We ran DFT-r2SCAN on RuMgO₃ (R3c) and found that its volume is 10 Å³/atom.

When Si₂SeS₃ (Cm) is calculated with DFT (LDA), the volume is 24 Å³/atom.

We ran PET-OMat-S (machine-learned potential) on Co4HfZrSi4 (C2/m) and found that its volume is 13 Å³/atom.

When PdNiSi2 (P21/m) is calculated with DFT-PBEsol, the volume is 13 Å³/atom.

When Al (Fm-3m) is measured, the volume is 16.41 Å³/atom (diffraction). When aluminum is calculated with PBE+D3(BJ), the volume is 16 Å³/atom.

We ran DFT-PBEsol on MgSnN2 (P3m1) and found that its volume is 14 Å³/atom.

In experiments on KInTe2 (I4/mcm), the volume is 33.78 Å³/atom (296 K, diffraction). When KInTe2 (I4/mcm) is calculated with PET-OMAD-S (machine-learned potential), the volume is 33 Å³/atom.

We ran DFT (LDA) on SnHfSe₂Te₂ (Pm) and found that its volume is 28 Å³/atom.